Computed values

wolframite nickel tungstate, +0.75% biaxial strain parallel to (010) by MACE-MPA-0 (machine-learned potential) (remark: not the ground state) → volume per atom 11.4 Å³/atom; vs measured: unstrained NiWO4 (P2/c): volume = 10.65 Å³/atom (diffraction)
Sc2InAlN4 (Pm), +0.5% biaxial strain in the (010) plane by GW (G0W0@HSE06) → calculated bandgap energy 3.10 eV
indium(III) chloride (R-3), P = 3 GPa by HSE06+D3(BJ) → calculated bandgap energy 5.06 eV
pyrochlore scandium disilicate, -2% biaxial strain parallel to (111) by r2SCAN → calculated minimum direct band gap 4.413 eV
MnMoV2 (P4/mmm) by HSE06 → calculated bandgap energy 0.00 eV
wurtzite indium nitride, under uniaxial strain of -0.8% in the [11-20] direction by PBEsol → E(ε) − E(0) 0.508 meV per atom, uniaxial tensile stress (negative in compression) -1.197 GPa
dinickel boride (I4/mcm), P = 4.5 GPa by MS-PBEl → DOS within ~0.2 eV of E_F 0.582 states/eV per atom
NdGeBi (Cmcm) by PBEsol → DOS within ~0.2 eV of E_F 1.786 states/eV per atom, spin polarization near the Fermi level 79.26 %, highest spin moment of any atom 3.059 μ_B